Computed values

Compound & Symmetry & Case & Theory & Remark & Result & expt. \\
\hline
BaCaTi2O6 & P4mm & +2% biaxial strain in the (001) plane & PBE & - & cell length a 5.643 angstrom; unit-cell parameter c 4.081 angstrom; calculated density 4.717 g/cm^3; mean nearest-neighbour distance 2.044 angstrom; shortest bond length from Ca to its first coordination sphere 2.417 angstrom; d$_{max}$ from Ca to its first coordination shell 2.417 angstrom & - \\
Hf$_2$TiWSi$_8$ & C222, no. 21 & - & PBEsol & doubtful: it includes the strain energy of another functional's geometry & enthalpy of formation -0.54 eV per atom & - \\
spinel ZnCr2S4 & Fd-3m & - & PBEsol & - & cell length a 9.880 angstrom; calculated density 4.099 g/cm^3; mean nearest-neighbour distance 2.332 angstrom & a = 9.974 Å (kalininite), density 4.04 g/cm³ (kalininite) \\
NiCu$_4$ & C2/m, no. 12 & -3% biaxial strain parallel to (001) & PET-OMAD-S (machine-learned potential) & - & E$_{strained}$ − E$_{unstrained}$ 14.05 meV/atom; mean in-plane stress (negative in compression) -7.401 GPa & - \\
RuRhCo$_2$ & Cmmm, no. 65 & +0.8% biaxial strain parallel to (001) & PBEsol & - & cell length a 5.212 angstrom; lattice parameter b 7.152 angstrom; unit-cell parameter c 2.563 angstrom; calculated density 11.19 g/cm^3; mean nearest-neighbour distance 2.557 angstrom; shortest bond length from Co to its first coordination sphere 2.557 angstrom & - \\
ordered Nb$_{0.5}$Ta$_{0.5}$MoS$_4$ & P$\bar{6}$m2, no. 187 & under 4 GPa & PBE+D3(BJ) & - & average volume per atom 16.9 Å³ per atom & - \\
Cd$_3$STe$_2$ & I$\bar{4}$m2, no. 119 & +2% biaxial strain parallel to (100) & PET-OMAD-S (machine-learned potential) & - & average volume per atom 31.5 Å³ per atom & - \\
hcp Ru & - & -1.5% biaxial strain parallel to (10$\bar{1}$0) & PBE & without LO-TO splitting & top zone-centre optical mode 277 cm⁻¹ & - \\
GeSb$_2$Se$_4$ & I$\bar{4}$m2, no. 119 & - & PET-MAD-S 1.6 (machine-learned potential) & - & wavenumber of the lowest-lying optical phonon at the Brillouin zone centre (negative if imaginary) -141.4 cm⁻¹ & - \\
AgCrZrS$_4$ & P2/m, no. 10 & - & PBEsol & - & average volume per atom 19.6 Å³ per atom & - \\
SnZnO2 & P4mm & - & LDA & - & effective mass of electrons 0.46 m_0 & - \\
Ga$_2$Al$_2$GeO$_8$ & C2/m, no. 12 & - & PBE & - & effective mass of electrons 0.34 m_0 & - \\
Ga2Al2P3As & Cm & +1% uniaxial strain along [001] & PBE & - & cell length a 14.61 angstrom; lattice parameter b 3.913 angstrom; unit-cell parameter c 6.863 angstrom; calculated density 3.465 g/cm^3; mean nearest-neighbour distance 2.399 angstrom; shortest bond length from Ga to its first coordination sphere 2.400 angstrom & - \\
wurtzite GaP & P63mc & -2% biaxial strain in the (10-10) plane & HSE06@PBE & - & computed energy gap 1.84 eV & GaP (P63mc): band gap 2.19 eV (nanostructure, film, 10 K, photoluminescence excitation) \\
InScO$_3$ & P6$_3$/mmc, no. 194 & in the unit cell of InGaO$_3$ & PBEsol & doubtful & harmonic mean of the directional hole effective masses 1.314 m_0 & - \\
Y$_2$AlSi$_2$ & Immm, no. 71 & - & r²SCAN & - & d$_{max}$ from Si to its first coordination shell 2.624 angstrom & - \\
MnTiO3 & R3c & +1.5% biaxial strain in the (0001) plane & mBJ & - & largest atomic spin magnetic moment 4.465 μB & unstrained MnTiO3 (R3c): ordered moment 3.9 μB (for Mn, 2 K, neutron diffraction) \\
YBaCuCrO$_5$ & P4mm, no. 99 & - & PBEsol & - & enthalpy of formation -2.37 eV per atom & - \\
NaAs$_2$ & Fd$\bar{3}$m, no. 227 & - & PBEsol & - & average volume per atom 21.2 Å³ per atom & - \\
ScAlO$_3$ & R32, no. 155 & - & PBEsol & doubtful & effective mass of electrons 1.81 m_0 & - \\
Ba$_2$RuNbO$_6$ & P4/mmm, no. 123 & +2.4% biaxial strain parallel to (110) & r²SCAN & - & computed energy gap 0.00 eV & - \\
CuInC$_2$O$_6$ & R$\bar{3}$, no. 148 & under 3 GPa & PET-OMat-S (machine-learned potential) & - & average volume per atom 10.5 Å³ per atom & - \\
HfCl$_4$ & P2/c, no. 13 & +1.5% biaxial strain parallel to (001) & PBE+D3(BJ) & - & d$_{max}$ from Cl to its first coordination shell 2.651 angstrom; strain along the (001) plane normal -0.751 % & - \\
lithium niobite (LiNbO$_2$) & - & - & CHGNet 0.3.0 (machine-learned potential) & - & average volume per atom 10.0 Å³ per atom & volume 9.66 Å³/atom (diffraction) \\
NbW$_3$S$_8$ & Pmm2, no. 25 & under 8 GPa & PBE & - & density of electronic states g(E) within roughly 0.4 eV on either side of the Fermi level 0.222 states/eV per atom & - \\
ordered Sc$_{0.75}$Al$_{0.25}$N & C2/m, no. 12 & - & PBEsol & - & calculated density 4.313 g/cm^3; mean nearest-neighbour distance 2.157 angstrom; cell length a 10.24 angstrom; lattice parameter b 3.093 angstrom; unit-cell parameter c 5.374 angstrom; lattice angle β of the conventional cell 99.55 degrees & - \\
CoPt$_2$NiSi$_4$ & Pm, no. 6 & under uniaxial strain of -3% in the [001] direction & WC & - & density of electronic states g(E) within roughly 0.2 eV on either side of the Fermi level 0.259 states/eV per atom & - \\
NaSbS$_2$ & R$\bar{3}$m, no. 166 & - & PBE & - & average volume per atom 23.5 Å³ per atom & NaSbS2 (P-1): volume 23.95 Å³/atom (diffraction) \\
Al$_3$NO$_3$ & R$\bar{3}$m, no. 166 & - & PET-OMat-S+D3(BJ) (machine-learned potential) & - & average volume per atom 9.2 Å³ per atom & - \\
BaPbSn$_2$F$_8$ & - & 2D sheet, +3% in-plane biaxial strain & PBE+D3(BJ) & - & computed E$_g$ (direct) 4.356 eV & - \\
CuPt-ordered GaInSb2 & R3m & - & LDA & - & average volume per atom 30.7 Å³ per atom & - \\
wurtzite ZnO & - & biaxially strained by +3% in the (11$\bar{2}$0) plane, cell otherwise fixed & PBE+D3(BJ) & - & computed energy gap 0.58 eV & unstrained ZnO (P63mc): band gap 3.2 eV (300 K) \\